Computed values

tetragonal Ba3Si2 (P4_32_12) | HSE06 hybrid DFT | calculated min. direct gap: 0.936 eV
wurtzite BeO (P63mc), +1% biaxial strain in the (0001) plane, other dimensions held | GW (G0W0@PBEsol) | calculated min. direct gap: 10.10 eV [experiment: unstrained BeO (wurtzite, P63mc): band gap = 10.6 eV]
wurtzite GaAs (P63mc) | HSE06@PBE | calculated min. direct gap: 1.116 eV [experiment: GaAs (zincblende, F-43m): band gap = 1.42 eV (300 K, spectroscopic ellipsometry)]
GaBP2 (R3m), +1% uniaxial strain along [0001] | HSE06@PBE | calculated min. direct gap: 2.143 eV
trigonal Ga2AlP3 (P3m1), ε_[1-100] = -1.2%, uniaxial | DFT (PBEsol) | calculated min. direct gap: 1.838 eV
monoclinic HfSnSi2O8 (Pm), ε_biax = +2% in the (001) plane | DFT (PBEsol) | calculated min. direct gap: 2.259 eV
tetragonal barium diselenide (BaSe2) (I4/mmm) | GW (G0W0@PBEsol) | calculated min. direct gap: 2.296 eV
rhombohedral AsScSeTe2 (R3m) | GW (G0W0@PBE) | calculated min. direct gap: 0.460 eV
Sn2OF2 (C2/m), -1.5% uniaxial strain along [001] | HSE06@PBE | calculated min. direct gap: 3.355 eV
SrZrO3 (P4mm), at 3 GPa | PBE0@PBE | calculated min. direct gap: 6.328 eV
rhombohedral BiSbSTe2 (R3m) | GW (G0W0@PBEsol) | calculated min. direct gap: 0.700 eV
rhombohedral Cu4SnP10 (R3m) | HSE06 hybrid DFT | calculated min. direct gap: 1.572 eV
Pb2SnHfO6 (P4/mmm), on the lattice of Pb2SnTiO6 | DFT (PBEsol) | calculated min. direct gap: 2.413 eV
beta-trisilicon tetranitride (P6_3/m), at 4 GPa, starting from the P63/m structure | GFN1-xTB (tight binding) | calculated min. direct gap: 5.332 eV [experiment: Si3N4 (cubic spinel, Fd-3m) at ambient pressure: band gap = 4.8 eV (powder, soft X-ray absorption and emission spectroscopy)]
orthorhombic ordered Hf0.5Ti0.5O2 (Pmmn), same cell size and shape as HfZrO4 | HSE06 hybrid DFT | calculated min. direct gap: 3.584 eV
tetragonal ordered Ga0.125Al0.875As (P-4m2) | HSE06 hybrid DFT | calculated min. direct gap: 2.108 eV
rhombohedral ordered Ge0.7Si0.3 (R3m), ε_biax = +1% in the (11-20) plane | SCAN | calculated min. direct gap: 0.453 eV
rock-salt CsCl (Fm-3m) | HSEsol | calculated min. direct gap: 6.003 eV [experiment: CsCl (Pm-3m): band gap = 8.3 eV]
CuPt-ordered Ga2PAs (R3m) | revPBE | calculated min. direct gap: 1.109 eV [experiment: GaP0.5As0.5 (alloy, F-43m): smallest direct gap = 2.04 eV (polycrystal, 1e+17 carriers per cm³, 300 K, electroreflectance)]
Ruddlesden-Popper distrontium stannate (I4/mmm) | GW (G0W0@PBE) | calculated min. direct gap: 4.970 eV [experiment: Sr2SnO4 (Cmce): optical gap = 4.6 eV (roughly, at an unstated temperature, by optical absorption)]
rutile magnesium difluoride, ε_biax = -3.6% in the (001) plane | RPBE | calculated min. direct gap: 7.654 eV [experiment: unstrained MgF2 (P42/mnm): band gap = 12.0 eV]
pyrargyrite Ag3SbS3 (R3c) | DFT (PBEsol) | calculated min. direct gap: 0.687 eV
monoclinic ordered In0.5Ga0.25Al0.25N (Cm), ε_biax = -1% in the (001) plane | HSE06@PBE | calculated min. direct gap: 1.740 eV
tetragonal sodium metatantalate (NaTaO3) (P4/mbm), 8 GPa | r2SCAN+rVV10 | calculated min. direct gap: 3.329 eV [experiment: NaTaO3 (orthorhombic perovskite, Pnma) at ambient pressure: band gap = 4.0 eV]
rhombohedral TiRuO3 (R-3) | r2SCANh | calculated min. direct gap: 1.626 eV
wurtzite magnesium monoxide, shear strain of +3% between the [11-20] and [1-100] directions | GW (G0W0@PBEsol) | calculated min. direct gap: 5.712 eV [experiment: unstrained MgO (Fm-3m): band gap = 7.77 eV]
Zn2SeTe (R3m) | HSE06 hybrid DFT | calculated min. direct gap: 1.567 eV [experiment: ZnSe0.5Te0.5 (alloy, F-43m): band gap = 2.3 eV]
cubic Rb2KAlF6 (Fm-3m) | HSE06 hybrid DFT | calculated min. direct gap: 8.883 eV
wurtzite zinc monosulfide (P6_3mc), under biaxial strain of +2% in the (0001) plane, other dimensions fixed | r2SCAN meta-GGA | calculated min. direct gap: 2.643 eV [experiment: unstrained ZnS (2H, P63mc): band gap = 3.91 eV (2 K, gap at Gamma)]
orthorhombic SnPbSTe (Pmn2_1), ε_biax = -2% in the (010) plane | r2SCAN+rVV10 (remark: doubtful: the gap is so narrow that the bands may be crossed or inverted) | calculated min. direct gap: 0.684 eV
tetragonal bismuth(III) oxybromide (BiOBr) (P4/nmm), same cell size and shape as BiOCl | r2SCAN+D3(BJ) | calculated min. direct gap: 2.878 eV [experiment: unstrained BiOBr (P4/nmm): smallest direct gap = 3.0 eV (293 K, optical absorption)]
tetragonal Pb3ZrTi2O9 (P4mm), ε_biax = +1.2% in the (100) plane | r2SCAN meta-GGA | calculated min. direct gap: 3.280 eV